{"formula": "AlP", "sg": "R-3m, rhombohedral", "case": "under 12 GPa pressure", "xc": "revPBE+D3(BJ)", "electron band mass [m_e]": 0.19}
{"formula": "Ag5FCl4", "sg": "I4/mmm", "case": "+3% biaxial strain in the (100) plane", "xc": "PET-OMAD-S (machine-learned potential)", "energy relative to the unstrained structure [meV per atom]": 5.470, "mean in-plane normal stress in the tension-positive convention [GPa]": 1.405}
{"formula": "In2AlP3", "sg": "Cc", "xc": "DFT (PBEsol)", "calculated lowest direct bandgap [eV]": 1.346}
{"formula": "CeY3O4", "sg": "Amm2, orthorhombic", "case": "under 15 GPa pressure", "xc": "HSE06 hybrid DFT", "maximum site-projected spin moment [μB]": 0.591}
{"formula": "CaCO3", "sg": "R3m, rhombohedral", "xc": "DFT (PBE)", "softest optical mode frequency at q = 0 (negative if unstable) [cm-1]": -129.6}
{"formula": "V2WHfO8", "sg": "Cmm2, orthorhombic", "xc": "PET-OMat-S (machine-learned potential)", "GH [GPa]": 86.72, "VRH-averaged elastic modulus E [GPa]": 227.2}
{"formula": "ReTe2", "sg": "Pa-3, cubic", "xc": "DFT-LDA", "energy difference ΔE with respect to the trigonal prismatic 2H phase [meV per atom]": -3.46}
{"formula": "Zn3MgO4", "sg": "P3m1, trigonal", "case": "uniaxial strain ∥ [0001]: +4.5%", "xc": "DFT (PBEsol)", "softest optical mode frequency at q = 0 (negative if unstable) [cm-1]": 73.12}
{"formula": "SnC", "sg": "P6_3mc, hexagonal", "case": "under +4.5% shear between [1-100] and [11-20]", "xc": "DFT (PBEsol)", "electron band mass [m_e]": 0.08}
{"formula": "ZrGa2BaO6", "sg": "P4/mmm, tetragonal", "xc": "rSCAN", "ΔHf [eV per atom]": -2.51}
{"formula": "wurtzite CdTe", "sg": "P63mc", "xc": "DFT (PBEsol)", "elastic modulus C33 [GPa]": 72.18, "elastic modulus C44 [GPa]": 11.85, "VRH Poisson's ratio": 0.349, "isotropic aggregate VP [km/s]": 3.214, "isotropic aggregate VS [km/s]": 1.549, "elastic Debye temperature θD [K]": 160.3, "measured": "CdTe (F-43m): Debye temperature = 162 K; CdTe (zincblende, F-43m): Poisson's ratio = 0.41, longitudinal speed of sound = 3.4 km/s (300 K), transverse speed of sound = 1.7 km/s (300 K)"}
{"formula": "NbTiSiGe", "sg": "Pmmm, orthorhombic", "xc": "DFT (PBEsol)", "ΔHf [eV per atom]": -0.45}
{"formula": "TiHfSr2O6", "sg": "P4/mmm, tetragonal", "xc": "DFT (PBE)", "ΔHf [eV per atom]": -3.26}
{"formula": "NiPt", "sg": "P-6m2", "xc": "DFT (PBE)", "remark": "doubtful", "Fermi-surface average of vF [10⁵ m/s]": 2.413}
{"formula": "In3PAs2", "sg": "I-4m2, tetragonal", "case": "(001) biaxial strain, ε = +3%", "xc": "DFT-LDA", "remark": "without LO-TO splitting", "highest phonon wavenumber at q = 0 (without LO–TO splitting) [cm-1]": 296}
{"formula": "CsFe2P6O18", "sg": "Cm", "xc": "r2SCAN meta-GGA", "magnetic moment [μB per atom]": 0.33}
{"formula": "SnSi7C4Ge4", "sg": "P3m1", "case": "at 5 GPa", "xc": "r2SCAN meta-GGA", "remark": "doubtful: the cells may differ in a second way, such as a distortion that only some of them made, so their differences needn't come from the stated change", "DOS within ~0.4 eV of EF [states/eV per atom]": 0.264}
{"formula": "BiInAu4", "sg": "R3, rhombohedral", "case": "uniaxial strain ∥ [0001]: -1.5%", "xc": "DFT-LDA", "remark": "without LO-TO splitting", "highest phonon wavenumber at q = 0 (without LO–TO splitting) [cm-1]": 220}
{"formula": "Ti2SrBaO6", "sg": "R3m, rhombohedral", "case": "(0001) biaxial strain, ε = -2%", "xc": "rigid-ion Morse (force field)", "remark": "doubtful", "energy relative to the unstrained structure [meV per atom]": 12.33, "mean in-plane normal stress in the tension-positive convention [GPa]": -8.239}
{"formula": "AlB3P4", "sg": "Imm2, orthorhombic", "xc": "DFT-LDA", "V/N [Å³ per atom]": 16.9}
{"formula": "Al3Ni", "sg": "R-3m, rhombohedral", "case": "(0001) biaxial strain, ε = +0.75%", "xc": "DFT (PBE)", "DOS within ~0.2 eV of EF [states/eV per atom]": 0.316}
{"formula": "HgAg6Cl8", "sg": "Fm-3m", "xc": "WC", "harmonic mean of the directional hole effective masses [m_e]": 0.663}
{"formula": "NbLi2PO6", "sg": "R3, rhombohedral", "xc": "SevenNet-0 (machine-learned potential)", "elastic modulus C11 [GPa]": 127.1, "elastic modulus C12 [GPa]": 172.8, "elastic modulus C13 [GPa]": 8.96, "elastic modulus C33 [GPa]": 97.71, "elastic modulus C44 [GPa]": -0.29}
{"formula": "Al5As4Sb", "sg": "R3m, rhombohedral", "xc": "MACE-MPA-0+D3(BJ) (machine-learned potential)", "GH [GPa]": 32.49, "VRH-averaged elastic modulus E [GPa]": 86.17, "elastic modulus C11 [GPa]": 133.0, "elastic modulus C12 [GPa]": 59.84, "elastic modulus C13 [GPa]": 53.66, "elastic modulus C33 [GPa]": 144.0}
{"formula": "Pt", "case": "under 10 GPa pressure", "xc": "r2SCAN meta-GGA", "calculated band gap [eV]": 0.00, "measured": "Pt (Fm-3m) at ambient pressure: band gap = 0 eV (a metal, no gap)"}
{"formula": "Y2Ge2S5", "case": "2D sheet", "xc": "DFT (PBE)", "ionisation energy [eV]": 6.70}
{"formula": "BiO2", "sg": "P42/mnm", "case": "started as Imma", "xc": "r2SCAN meta-GGA", "DOS within ~0.4 eV of EF [states/eV per atom]": 0.340, "energy difference ΔE with respect to the fluorite structure [meV per atom]": -90.04}
{"formula": "TaK2SbO6", "sg": "Fm-3m, cubic", "xc": "PET-OMAD-S (machine-learned potential)", "bulk modulus [GPa]": 174}
{"formula": "TiWMo2Se6Te2", "sg": "Cm", "case": "+1% biaxial strain in the (100) plane, other dimensions held", "xc": "PBE+D3(BJ)", "calculated band gap [eV]": 0.00}
{"formula": "ferrite (Fe)", "case": "(001) biaxial strain, ε = -1%", "xc": "DFT (PBE)", "volumetric mass density [g/cm³]": 8.254, "average nearest-neighbour interatomic distance [Å]": 2.444, "distance from iron to the closest atom in its first coordination shell [Å]": 2.444, "longest Fe bond length in the first coordination shell [Å]": 2.444, "strain along the (001) plane normal [%]": 1.054, "measured": "unstrained Fe (α, bcc, Im-3m): density = 7.87 g/cm³ (298 K)"}
{"formula": "Bi2O3", "sg": "Fd-3m, cubic", "xc": "r2SCAN+rVV10", "calculated band gap [eV]": 2.73, "measured": "Bi2O3 (phase not stated): band gap = 2.8 eV (n-type)"}
{"formula": "Ag3CsO2", "sg": "P-3m1, trigonal", "case": "(0001) biaxial strain, ε = -1.6%", "xc": "DFT (PBEsol)", "V/N [Å³ per atom]": 24.4}